Simulation summary

HSE06@PBE gives trigonal ordered GaSe$_{0.75}$S$_{0.25}$ (P3m1) (applied [11$\bar{2}$0]–[0001] shear of +3.6%) a calculated direct band gap of 1.737 eV. HSE06@PBE gives HfSiO4 (I-4m2) (-0.75% biaxial strain in the (001) plane) a calculated direct band gap of 5.814 eV. GW (G0W0@LDA) predicts that tetragonal PbSiC$_2$ (P$\bar{4}$m2) (with the lattice vectors of SnSiC$_2$) has a calculated direct band gap of 1.967 eV. HSE06@PBE gives InGaAl2O6 (R3) (-3.6% biaxial strain in the (10-10) plane, other dimensions held) a calculated direct band gap of 5.707 eV. PBEsol+D3 predicts that 8H-ZnS (-1% isotropic strain within the (10$\bar{1}$0) plane) has a calculated direct band gap of 2.458 eV. Experimentally, unstrained ZnS (8H, P63mc) has a band gap of 3.83 eV. PBE+D3(BJ) predicts that monoclinic B$_5$NP$_4$ (Cm) (uniaxial strain ∥ [010]: -1%) has a calculated direct band gap of 1.204 eV. rVV10 gives trigonal ordered Sn$_{0.5}$Ge$_{0.5}$O$_2$ (P$\bar{3}$m1) (-1% isotropic strain within the (0001) plane) (remark: doubtful) a calculated direct band gap of 1.578 eV. GLLB-SC gives a 2D sheet of ZrSSe (ε$_{biax}$ = +1.6% in plane) a calculated direct band gap of 2.343 eV. PBE0@PBE gives rhombohedral AuLi$_7$O$_4$ (R$\bar{3}$m) (at 4 GPa) a calculated direct band gap of 5.174 eV. PBE0 gives rhombohedral Ag$_2$BiNbO$_6$ (R$\bar{3}$) (remark: doubtful: the step to a band edge, which was taken from another method's bands, may not hold here) a calculated direct band gap of 2.018 eV. HSE gives hexagonal Cs$_6$CuAgO$_2$ (P$\bar{6}$m2) (-1.5% isotropic strain within the (0001) plane) (remark: doubtful: the differences between the cells may be largely numerical noise or rounding) a calculated direct band gap of 2.322 eV. HSE06@PBE predicts that cubic spinel Zn$_2$SiO$_4$ has a calculated direct band gap of 4.538 eV. Experiment gives Zn2SiO4 (willemite, R-3) a band gap of 5.4 eV. LDA predicts that MgSnO2 (P4mm) has a calculated direct band gap of 1.942 eV. HSE06@PBE predicts that Li2HfWO6 (C2) (+1.6% uniaxial strain along [001], other dimensions held) has a calculated direct band gap of 5.360 eV. GGA-PBEsol gives orthorhombic Cd$_3$ZnTe$_2$Se$_2$ (Cmm2) (+1% isotropic strain within the (010) plane) a calculated direct band gap of 0.314 eV. RPBE predicts that orthorhombic Ca$_2$TiSnO$_6$ (Amm2) has a calculated direct band gap of 3.369 eV. r2SCAN0 predicts that orthorhombic ordered Sc$_{0.75}$In$_{0.25}$N (Pmmm) has a calculated direct band gap of 2.796 eV. HSE gives BN (F-43m) (+2.4% uniaxial strain along [110]) a calculated direct band gap of 10.11 eV. In the lab, BN (hexagonal (layered), P63/mmc) shows a smallest direct gap of 6.42 eV (film, 300 K, photocurrent excitation spectroscopy). HSE06@PBE predicts that trigonal SnSi$_5$C$_6$ (P3m1) has a calculated direct band gap of 3.386 eV. optB88-vdW predicts that orthorhombic CaSi$_2$ (Pnma) (with the lattice vectors of BaSi$_2$) has a calculated direct band gap of 1.115 eV. HSE06@PBE predicts that InGa2BN4 (Cm) (at 5 GPa) has a calculated direct band gap of 2.385 eV. LDA (VWN) predicts that monoclinic ordered SnS$_{0.5}$Se$_{0.5}$ (P2$_1$/m) has a calculated direct band gap of 0.752 eV. GFN1-xTB (tight binding) predicts that GeSi5N8 (Pm) (-4.5% biaxial strain in the (001) plane, other dimensions held) has a calculated direct band gap of 4.744 eV. HSE gives MgS (F-43m) a calculated direct band gap of 4.565 eV.